Formula & Space group & System & expt. & Method & Remark & Result \\
\hline
rhombohedral ordered InSe0.5S0.5 & R3m & - & - & PBEsol+D3(BJ) & - & V/N 26.7 Å3/atom \\
trigonal YScInN3 & P3m1 & - & - & AM05 & - & E_f -1.36 eV atom⁻¹ \\
BaSrRu2O6 & Amm2 & +1% uniaxial strain along [001] & - & PBEsol & - & V/N 12.6 Å3/atom \\
HfTi2GeO8 & P2/m & - & - & LDA+U & - & calculated band gap 1.76 eV \\
rhombohedral K2NaV3F12 & R-3m & - & - & PBE+U & - & E_f -3.21 eV atom⁻¹ \\
hexagonal ordered Na0.5Li0.5Se & P-6m2 & - & - & PBEsol & - & E_f -0.82 eV atom⁻¹ \\
Sn2SSe3 & P-3m1 & at 1 GPa & - & MS2 & - & calculated minimum vertical band gap 1.268 eV \\
wurtzite boron nitride & - & -3% biaxial strain in the (0001) plane & unstrained BN (F-43m): volume = 5.91 Å³/atom (diffraction) & PBEsol & - & V/N 5.6 Å3/atom \\
GST124 & - & nanosheet & - & PBE0@PBE & doubtful & EA 3.86 eV \\
t-selenium & - & -1% biaxial strain in the (0001) plane & - & MACE-MPA-0+D3(BJ) (machine-learned potential) & doubtful: it relaxed to a cell whose proportions differ from the given one's by over 8% & strain energy per atom 0.418 meV atom⁻¹; half-trace of the in-plane stress tensor (compression negative) -0.239 GPa \\
cubic Bi3ZnN & Pm-3m & - & - & PET-OMat-S (machine-learned potential) & - & V/N 24.3 Å3/atom \\
orthorhombic Al4GeSiS10 & Pmn21 & +1.6% biaxial strain in the (001) plane & - & PET-OMat-S (machine-learned potential) & - & strain energy per atom 3.585 meV atom⁻¹; half-trace of the in-plane stress tensor (compression negative) 1.623 GPa \\
Cs2AgSbI6 & P4/mmm & - & - & WC & - & V/N 42.8 Å3/atom \\
trigonal manganese(II) bromide & P-3m1 & on the lattice of CoBr2 & unstrained MnBr2 (CdI2 type, P-3m1): ordered moment = 5 μB (for Mn) & vdW-DF2 & - & largest atomic spin magnetic moment 4.629 μB \\
orthorhombic HfZr4CN4 & Imm2 & +1.5% shear strain between [100] and [001] & - & PET-OMAD-S (machine-learned potential) & - & strain energy per atom 1.708 meV atom⁻¹; tangential stress 3.081 GPa \\
YSc2InN4 & R-3m & -3.6% uniaxial strain along [0001], other dimensions held & - & PBEsol & - & electron effective mass 0.39 m0 \\